Benchmark for C6H4CuN4O2 (P212121)

Volume. Calculations give 10.63 Å³/atom with r2SCAN+rVV10. Measurements give 11.33 Å³/atom (294 K, diffraction).